DFT results

formula; space group; case; experiment; method; remark; result
GaB2P2Sb; P3m1; (11-20) surface, 5.4 Å film; -; HLE16; -; electron work function 6.08 eV
NbAsO5; P4/n; (100) surface, 16.5 Å film; -; r2SCAN meta-GGA; -; E_vac − E_VBM 8.12 eV
Zr5GaSn3; P63/mcm; substitutional tantalum impurity at the zirconium site (TaZr) (8-fold site), 1 of 20 replaced; -; SOGGA; -; density of electronic states g(E) within roughly 0.4 eV on either side of the Fermi level 0.611 states/eV per atom
La4SnPb3O4; I4mm; -; -; HISS; doubtful; density of electronic states g(E) within roughly 0.4 eV on either side of the Fermi level 0.189 states/eV per atom
Sr5Mg; -; (10-10) film, about 12 Å thick ({11-20} on the underlying hexagonal axes); -; DFT (PBEsol); -; electron work function 2.57 eV
delafossite PdCoO2; -; (11-20) face, 8.4 Å thick film; PdCoO2 (R-3m): work function 7.8 eV (single crystal, (0001) face, scanning tunnelling microscopy); DFT-LDA; -; electron work function 4.75 eV
ZnAlAsSe; R3m; -; -; r2SCAN meta-GGA; -; electron effective mass m* 0.14 m_0
BaGa3; P63/mmc; (10-11) surface, 10.9 Å film; -; r2SCAN+D3(BJ); doubtful: it includes the strain energy of another functional's geometry; specific surface energy 0.69 J/m^2